ZnS (zinc monosulfide) (P63mc), +0.8% biaxial strain in the (0001) plane by DFT-PBEsol => electron effective mass m* 0.17 m₀; vs measured: unstrained ZnS (phase not stated): electron mass 0.27 m_e (300 K, zincblende and wurtzite not distinguished)
Sb2O5 (antimonic oxide) (P21/c) by DFT-r2SCAN => cell volume per atom 11.4 Å^3/atom; vs measured: Sb2O5 (C2/c): volume 11.37 Å³/atom (diffraction)
GeSSe (P-3m1) by DFT (LDA) => lowest optical phonon frequency at Γ (imaginary shown as negative) 28.46 1/cm
LiFePO4 (lithium iron(II) phosphate) (I-4) by DFT-HSE06 => maximum spin magnetic moment on a single atom 3.644 μ_B; vs measured: LiFePO4 (olivine, orthorhombic, Pnma): ordered moment 4.09 μB (for Fe, quoted from earlier work)
ordered In0.5Al0.5Sb (P-4m2), +0.8% uniaxial strain along [001] by GW (G₀W₀@LDA) => theoretical minimum direct band gap 1.015 eV
Ag (Fm-3m) by DFT-PBE => Fermi velocity averaged over the Fermi surface 13.93 10⁵ m/s, Drude ħω_p (rms average over x, y and z) 8.995 eV, mean ρ0 × λ over crystal directions 8.665 10⁻¹⁶ Ω m²; vs measured: plasma energy 9 eV
Mg3PSb (P3m1), at 4 GPa by DFT-PBEsol => cell parameter a 4.267 Å, cell length c 6.665 Å, ρ_calc 3.566 g/cm3, mean nearest-neighbour (NN) spacing 2.645 Å, distance from antimony to the closest atom in its first coordination shell 2.708 Å, distance from antimony to the furthest atom in its first coordination sphere 2.976 Å
VZrS2Te2 (P-6m2), on the lattice of WZrS2Te2 by optB88-vdW => D(E) averaged from about 0.2 eV below to about 0.2 eV above EF 0.856 states/eV per atom, spin polarisation near the Fermi level -28.94 %, maximum spin magnetic moment on a single atom 0.860 μ_B
In2V2O3S3 (C2), spins ferromagnetic by DFT-r2SCAN => net magnetization 0.40 Bohr magnetons per atom
Cu3SbTe4 (Pm-3m) by PET-OMat-S (machine-learned potential) => cell volume per atom 23.8 Å^3/atom
MgFeGaO4 (Ccc2) by PBE+U => maximum spin magnetic moment on a single atom 4.260 μ_B
HfTi2TaO8 (Pmmm) by SevenNet-l3i5 (machine-learned potential) => cell volume per atom 11.7 Å^3/atom
pyrochlore yttrium zirconate, -0.8% biaxial strain in the (001) plane by DFT-PBEsol => strain energy per atom 1.873 meV per atom, avg. in-plane stress (+ = tension) -2.831 GPa
In7As2Sb5 (R3m) by DFT (LDA) => E_form -0.12 eV per atom
Ge2In2O5 (P-3m1) by HSE06@PBE => theoretical minimum direct band gap 1.339 eV
La4N2Te3 (Pnnm) by vdW-DF-cx => hole effective mass (harmonic mean over directions) 0.694 m₀
ordered MoS0.75Te1.25 (Cm), -0.75% uniaxial strain along [100] by DFT (LDA) => theoretical minimum direct band gap 0.263 eV
SiSn (R-3m), +1% biaxial strain in the (11-20) plane by GFN1-xTB (tight binding) => cell volume per atom 27.5 Å^3/atom
SrHfBi2Sb4 (P4/mmm), +1% biaxial strain in the (001) plane by DFT-PBEsol (remark: doubtful) => density of states at the Fermi level 0.618 states/eV per atom, strain energy per atom 0.548 meV per atom
MnFe2 (Fmmm), +4.5% shear strain between [001] and [100] by DFT-PBE => net magnetization 1.73 Bohr magnetons per atom
CaBi2SnO6 (R-3) by DFT-PBE => ρ_calc 7.151 g/cm3, mean nearest-neighbour (NN) spacing 2.182 Å, cell parameter a 6.098 Å, cell length c 14.55 Å, average distance from the Bi site to its 3 nearest neighbors 2.336 Å
SrMgO2 (Pnma) by PET-OMat-S (machine-learned potential) (remark: without LO-TO splitting) => maximum zone-center phonon frequency (no LO-TO splitting) 547 1/cm
B3PAsSb (P3m1) by DFT (LDA) => isotropic shear modulus μ (Hill approximation) 117.1 GPa, E_Hill 273.7 GPa, C11 301.9 GPa, C12 58.61 GPa, C13 45.31 GPa
Pb3SeTe2 (P-3m1) by CHGNet 0.3.0 (machine-learned potential) => C44 3.02 GPa, νH 0.452, longitudinal wave velocity of the polycrystalline aggregate 2.113 km/s, polycrystalline transverse sound velocity 0.624 km/s, Debye temperature from elastic constants 65.55 K
delta-tungsten mononitride (P-6m2), +2% biaxial strain in the (0001) plane by DFT-PBE (remark: without LO-TO splitting) => maximum zone-center phonon frequency (no LO-TO splitting) 443 1/cm
Co2GeSi (P21), +4.5% uniaxial strain along [100], other dimensions held by DFT-PBE => mean nearest-neighbour (NN) spacing 2.350 Å, distance from cobalt to the closest atom in its first coordination shell 2.326 Å, distance from cobalt to the furthest atom in its first coordination sphere 2.915 Å
LiAgS (F-43m) by MS2 (remark: without LO-TO splitting) => maximum zone-center phonon frequency (no LO-TO splitting) 263 1/cm
In4PO4I (C2/m) by MACE-MPA-0 (machine-learned potential) => isotropic shear modulus μ (Hill approximation) 21.59 GPa, E_Hill 58.36 GPa, νH 0.352, longitudinal wave velocity of the polycrystalline aggregate 4.043 km/s, polycrystalline transverse sound velocity 1.933 km/s, Debye temperature from elastic constants 240.1 K
SnO (Pmn21) by r²SCAN+SOC (remark: doubtful: it includes the strain energy of another functional's geometry) => ΔE (vs. P4/nmm phase) 81.57 meV per atom
ordered CuAl0.5Ga0.5O2 (P-3m1) by DFT-PBEsol => lowest optical phonon frequency at Γ (imaginary shown as negative) 60.97 1/cm, mean electronic dielectric constant ε∞ 5.787, long-wavelength refractive index n∞ averaged over polarisation directions 2.406, refractive index difference ne − no -0.319
TaVSe5 (Pm), on the lattice of TaNbSe5 by TPSS => theoretical E_gap 0.00 eV
PdCd3 (Pm-3m) by DFT-PBEsol => νH 0.370, longitudinal wave velocity of the polycrystalline aggregate 3.787 km/s, polycrystalline transverse sound velocity 1.719 km/s, Debye temperature from elastic constants 220.3 K